Calculated properties

AgAuIn3 (P2/m) by MACE-MPA-0 (machine-learned potential) => average volume per atom 23.9 Å³ per atom
Sr2Cu6Sn (C2/m) by r²SCAN => density 6.717 g/cm^3, average nearest-neighbor distance 2.617 angstrom, lattice parameter a 9.678 angstrom, unit cell dimension b 5.665 angstrom, lattice constant c 6.260 angstrom, cell angle beta (conventional cell) 103.4 deg
RbNa2Bi (Fm-3m) by MACE-MPA-0 (machine-learned potential) => enthalpy of formation -0.36 eV per atom
ThFe2Si2 (I4/mmm), -1.2% uniaxial strain along [100] by r2SCAN+rVV10 => electronic density of states near the Fermi level (within about 0.2 eV) 0.602 states/eV per atom
CrMoAs2 (Pmc21), at 8 GPa by HSE12s => average volume per atom 14.1 Å³ per atom
CS2 (P42/mnm), at 1.5 GPa by r2SCAN+rVV10 (remark: without LO-TO splitting) => highest optical phonon frequency at Γ 1537 1/cm; vs experiment: CS2 (Cmce) at ambient pressure: highest zone-centre phonon = 1530 cm⁻¹ (ATR infrared)
Mo3Pt2Cu3 (R32) by vdW-DF2 (remark: doubtful: it includes the strain energy of another functional's geometry) => enthalpy of formation 0.20 eV per atom
Os6BSi2 (P-62m) by PET-OMat-S (machine-learned potential) => average volume per atom 13.0 Å³ per atom
Cd2InSbO6 (R3), on the lattice of Mg2InSbO6 by GGA-PBEsol => G_Hill 64.24 GPa, isotropic Young's modulus in the Voigt–Reuss–Hill (VRH) scheme 178.4 GPa, C11 403.6 GPa, C12 286.4 GPa, C13 218.3 GPa
La2YSbAs (Pmc21) by PET-MAD-S 1.6 (machine-learned potential) => enthalpy of formation -1.33 eV per atom
ScRuIn5 (P4/mmm) by HSE => C33 122.3 GPa, C44 44.14 GPa, ν_VRH 0.293, vL (polycrystal) 4.175 km s⁻¹, transverse wave speed cT in a polycrystalline solid 2.260 km s⁻¹, elastic Debye temperature θD 268.7 K
HfSTe (P-6m2) by PET-OMat-S (machine-learned potential) (remark: doubtful: it includes the strain energy of another functional's geometry) => enthalpy of formation -0.98 eV per atom
Zn4HgS4Te (Cm) by r²SCAN => average volume per atom 22.2 Å³ per atom
rocksalt CdTe (Fm-3m), -0.75% biaxial strain in the (111) plane by r²SCAN => electronic density of states near the Fermi level (within about 0.2 eV) 0.412 states/eV per atom, average vF 5.100 10⁵ m/s, E_strained − E_unstrained 0.880 meV/atom, half-trace of the in-plane stress tensor (compression negative) -0.571 GPa
SbN3 (R3) by GGA-PBEsol => median optical excitation energy 3.149 eV
CoNi2 (C2/m) by r²SCAN => magnetic moment 1.07 μ_B/atom
U2RhMg8 (P4/mmm) by PET-OMat-S (machine-learned potential) => frequency of the lowest Γ-point optical mode (negative values denote imaginary frequencies) 56.26 1/cm
HfFeNiSi2 (Cccm) by r²SCAN => average volume per atom 13.3 Å³ per atom
Y3CoC4 (C2/m) by HSE => average volume per atom 14.3 Å³ per atom
TiPtIn (P63/mmc) by WC (remark: doubtful: it includes the strain energy of another functional's geometry) => enthalpy of formation -0.56 eV per atom
H4GeNBr3 (R3) by OFR2 => strong-absorption edge at α = 10 × 10⁴ cm⁻¹ 2.727 eV, optical reflectance for 589 nm light 15.43 %, refractive index n (λ = 589 nm) 2.294, optical extinction coefficient at a wavelength of 589 nm 0.002, refractive index n (λ = 193 nm) 1.658, optical extinction coefficient at a wavelength of 193 nm 0.966
SrMnIn3 (Pm-3m), +1% uniaxial strain along [001] by DFT-LDA => average volume per atom 24.7 Å³ per atom
In6AlSb7 (R3) by r²SCAN => electron band mass 0.02 mₑ
Sn3GeO8 (Pmmm) by r²SCAN => mh* (harmonic average over directions) 1.574 mₑ
K2NaYCl6 (R-3) by GGA-PBEsol => calculated band gap 5.29 eV
Sr2CaBr6 (C2/m), +0.75% uniaxial strain along [001] by HSE06+D3 => calculated band gap 5.46 eV
CaIrPb2 (Cmcm), -2% biaxial strain in the (001) plane by HSEsol => calculated band gap 0.00 eV
TaCr2Ga (P4/mmm) by r²SCAN => enthalpy of formation 0.01 eV per atom
AgAuIn2Te4 (I-4) by r²SCAN => enthalpy of formation -0.34 eV per atom
CaLa2RhO6 (R-3), -2.25% biaxial strain in the (0001) plane by OFR2 => magnetic moment 0.10 μ_B/atom
Mg2LaNi9 (R-3m) by TASK (remark: doubtful) => magnetic moment 0.24 μ_B/atom
Ag4Cd2Si2SeSTe6 (P1) by PBE0 => calculated band gap 1.69 eV